[r²SCAN+rVV10] orthorhombic silicon ditelluride (SiTe2) in #43: shear modulus μ = 11 GPa, Young's modulus (Y) = 28 GPa
[r²SCAN+rVV10] 2H-tantalum disulfide, spin-unpolarized: ΔH_f = -1.2 eV atom⁻¹; vs measured: TaS2 (P63/mmc): formation enthalpy -354 kJ/mol, or -1.223 eV/atom (powder, Kubaschewski's thermochemical tables)
[DFT (r2SCAN)] rhombohedral Ni3RhSe8(2-1-13) in #148: surface energy per unit area = 0.5 J/m^2
[DFT (r2SCAN)] rhombohedral Pt4Th3 in #148: D_calc = 15.41 g/cc, energy above the lowest-energy combination of other phases = 9 meV/atom, crystal binding energy relative to isolated atoms = 7.08 eV atom⁻¹, DOS at the Fermi level = 0.61 per eV per atom
[hybrid DFT (HSE06)] monoclinic Ca2O9Sr7 in #10: theoretical smallest valence-to-conduction band separation at the same k-point = 4.88 eV
[hybrid DFT (HSE06)] trigonal NaO7RbTl2V2 in #143: theoretical E_gap = 3.2 eV
[DFT (r2SCAN)] orthorhombic AgBaScSe3 in #63: clamped-ion permittivity ε_∞ computed with the r2SCAN functional = 7.46
[r²SCAN+U+rVV10] triclinic Cu2O4W in #2: shear modulus μ = 28 GPa, Young's modulus (Y) = 74 GPa
[r²SCAN+rVV10] tetragonal BaLa5Te6 in #129: ΔH_f = -1.9 eV atom⁻¹
[DFT (r2SCAN)] tetragonal As4GeSnZn2 in #82, neutral Zn vacancy (V(Zn)): total magnetic moment change ΔM upon vacancy formation = 0.00 Bohr magnetons
[r²SCAN+rVV10] orthorhombic Al4As4MgTe in #29: V/N = 24 Å3/atom
[G0W0 with the Bethe-Salpeter equation (from r²SCAN)] monoclinic Hf2O5Sn in #15 (remark: estimated for the indirect exciton, with the direct one at 3.66 eV): theoretical E_g^opt (G0W0+BSE) = 3.47 eV
[r²SCAN+U+rVV10] monoclinic Cl8Co12Hg2O41Si16 in #8: theoretical E_gap = 3.0 eV
[r²SCAN+U] triclinic Fe11O32P8Ti in #2: shear modulus μ = 45 GPa, Young's modulus (Y) = 118 GPa
[DFT (r2SCAN)] trigonal vanadium pentoxide (V2O5) in #164: ΔH_f = -2.4 eV atom⁻¹; vs measured: V2O5 (Pmmn): formation enthalpy -373 kcal/mol, or -2.31 eV/atom (298 K)
[DFT (PBEsol)] orthorhombic PScSe in #62: magnetic moment = 0.0 μB/atom
[DFT (r2SCAN)] BaLa2BC2O in Cmcm, (201) surface: surface energy per unit area = 0.7 J/m^2
[DFT (r2SCAN)] TiAl12 in R-3: shear modulus μ = 43 GPa, Young's modulus (Y) = 112 GPa
[DFT (r2SCAN)] trigonal O6RuTeTl in #163: shear modulus μ = 26 GPa, Young's modulus (Y) = 68 GPa
[DFT (PBEsol)] orthorhombic HfZn(100) in #63: work function φ = 3.5 eV
[r²SCAN+U] Fe2GeO4 in Fd-3m: bulk modulus = 186 GPa; vs measured: bulk modulus 196 GPa
[DFT (r2SCAN)] Ir8O in P-3m1: magnetic moment = 0.0 μB/atom
[DFT (r2SCAN)] LiBa2AgTe2F2 in Pccm: theoretical smallest valence-to-conduction band separation at the same k-point = 2.69 eV, theoretical band gap with SOC = 2.52 eV
[an optimally tuned hybrid (PBE-based, with a spin-orbit correction)] RbTlSn2O3 in P213: excess of the minimum direct energy gap over E_g as predicted by the optimally tuned hybrid = 0.04 eV